We ran DFT-PBEsol on MnGa4 [Im-3m, #229] (under biaxial strain of +2% in the (001) plane, other dimensions fixed) and found that its density of states within about 0.4 eV of the Fermi level is 0.408 states/eV per atom, its highest zone-centre vibration of the computed cell is 324.1 cm⁻¹, its largest spin moment on one atom is 1.169 μB, its energy relative to the unstrained cell is 9.562 meV/atom and its mean in-plane stress, positive in tension is 4.320 GPa. As measured, MnGa4 (Im-3m) has an ordered moment of 0.8 μB (for Mn, at 1.5 K, by neutron powder diffraction, on a polycrystal). We ran DFT-r2SCAN on Nb3Rh [Fm-3m, #225] (remark: doubtful) and found that its mean Fermi velocity is 3.497 10⁵ m/s. When Sn2SiGeO8 [I-4m2] is calculated with DFT-PBEsol, the lowest optical phonon at the zone centre (negative if imaginary) is 106.6 cm⁻¹, the mean electronic relative permittivity is 4.289, the long-wavelength refractive index (mean over directions) is 2.071 and the birefringence (extraordinary less ordinary index) is 0.055. We ran DFT-r2SCAN on MgScCu4 [F-43m, #216] ([111] axis strained uniaxially by +1%) and found that its density of states within about 0.2 eV of the Fermi level is 0.490 states/eV per atom, its energy relative to the unstrained cell is 0.822 meV/atom and its uniaxial stress, positive in tension is 1.783 GPa. We ran BLYP on SrCoO6I [P312, #149] (at the lattice parameters of SrRhO6I) and found that its lowest optical phonon at the zone centre (negative if imaginary) is 103.9 cm⁻¹. We ran DFT-r2SCAN on Ti2MoSn [P4/mmm, #123] and found that its volume is 17.2 Å³ per atom. We ran DFT-PBEsol on stannite Cu2ZnSiTe4 and found that its lowest optical phonon at the zone centre (negative if imaginary) is 53.70 cm⁻¹. When MgZnHg2S4 [I-42m] is calculated with PET-OMAD-S (machine-learned potential), the shear modulus (Hill average) is 19.24 GPa, the Young's modulus (Hill average) is 52.30 GPa, the elastic constant C11 is 78.25 GPa, the elastic constant C12 is 54.79 GPa, the elastic constant C13 is 54.52 GPa and the elastic constant C33 is 73.39 GPa. We ran WC on HfAuGa [F-43m, #216] (remark: doubtful: it includes the strain energy of another functional's geometry) and found that its formation energy is -0.53 eV per atom. When NaRb2TlCl6 [R-3, #148] is calculated with DFT-r2SCAN, the formation energy is -1.72 eV per atom. When BiSb3SeTe5 [Cm] is calculated with r2SCAN+rVV10, the volume is 32.5 Å³ per atom. We ran DFT-HSE06 on BaCaAg2Sn2 [Imm2] and found that its calculated band gap is 0.00 eV. We ran DFT (LDA) on SiC2N4 [Pn-3m, #224] and found that its formation energy is -0.35 eV per atom. When Pb4STe3 [C2/m, #12] ([010] axis strained uniaxially by -0.75%) is calculated with DFT-r2SCAN, the longest distance from Pb to its first shell of neighbours is 3.265 Å and the mean transverse strain is 0.239 %. We ran DFT-HSE06 on BaPb3SbSe2Br [Immm, #71] and found that its calculated band gap is 0.34 eV. When ZrRuIr6 [P4/mmm] is calculated with DFT-HSE06, the density of states within about 0.2 eV of the Fermi level is 0.604 states/eV per atom. We ran DFT-PBEsol on MgY2SiN4 [I-42m, #121] and found that its calculated band gap is 1.22 eV. We ran PBEsol+DMFT on NiIn2 [Fm-3m, #225] (at the lattice parameters of PdIn2) and found that its largest lasting moment of a d shell in the paramagnet is 0.057 μB, its largest instantaneous moment of a d shell is 0.962 μB and its mass enhancement of the quasiparticles is 1.207. When AgHgPSe4 [Pc] is calculated with DFT-PBEsol (remark: doubtful), the static dielectric constant is 16.0. We ran DFT-HSE06 on BeGaAlTe4 [I-4] and found that its volume is 28.8 Å³ per atom. We ran TASK on RbScTe2 [R-3m, #166] ([1-100] axis strained uniaxially by -0.5%) and found that its calculated smallest direct gap is 2.061 eV. We ran DFT-HSE06 on SrCaPd2Zn [Imm2, #44] and found that its calculated band gap is 0.00 eV. When Sr2Ag [I4/mmm, #139] is calculated with DFT-HSE06 (remark: doubtful), the density of states within about 0.2 eV of the Fermi level is 0.784 states/eV per atom. We ran r2SCAN+rVV10 on MoFeCoSi [F-43m] and found that its volume is 11.9 Å³ per atom. We ran rev-vdW-DF2 on 3R-molybdenum diselenide ([11-20] axis strained uniaxially by -0.75%) and found that its energy relative to the unstrained cell is 0.646 meV/atom and its uniaxial stress, positive in tension is -1.258 GPa. When BaSrGeTe5 [P1, #1] is calculated with DFT-HSE06, the density of states within about 0.4 eV of the Fermi level is 0.097 states/eV per atom. We ran DFT-r2SCAN on AlB2N3 [P63mc, #186] (-0.5% equibiaxial strain in (0001)) and found that its strain normal to the (0001) plane is 0.116 %. We ran HISS on YZrIr2Al [F222, #22] and found that its volume is 19.7 Å³ per atom. When In3GaTeSeS2 [Pm, #6] is calculated with r2SCAN+D3(BJ), the electron effective mass is 0.37 electron masses. When Ba2V3O9 [P21] (+1.5% uniaxial strain along [001]) is calculated with r2SCAN+D3(BJ)-ATM, the magnetic moment is 0.07 μB per atom. We ran AM05 on Mg2Hg2S3Te [Cmmm, #65] and found that its lowest optical phonon at the zone centre (negative if imaginary) is 45.20 cm⁻¹. When SnS2 [R-3m] is calculated with r2SCAN+rVV10 (remark: doubtful: it includes the strain energy of another functional's geometry), the energy relative to the octahedral (1T) structure is 0.18 meV/atom.